Simulation summary

NaInSiO4 in I-4 by r²SCAN (remark: doubtful) => directional harmonic mean hole mass ⟨1/m_h*⟩⁻¹ 5.184 m_0
MgTe in Fm-3m, +4.5% biaxial strain in the (111) plane by HSE06 => theoretical E_g (direct) 2.116 eV [lab value: unstrained MgTe (F-43m): band gap = 3.5 eV (quoted in the Experimental column of Table 1)]
Ru2N in P63/mmc, No. 194 by r²SCAN => volume 11.0 Å³/atom
CaNb2O6 in C2/m, No. 12 by HSE06+BSE => binding energy E_b of the lowest-energy direct exciton 1.234 eV, lowest bright exciton energy 4.506 eV, index of refraction at 589 nm (excitons included) 2.080 [lab value: CaNb2O6 (fersmite, Pbcn): refractive index = 2.18 (single crystal, greatest principal value)]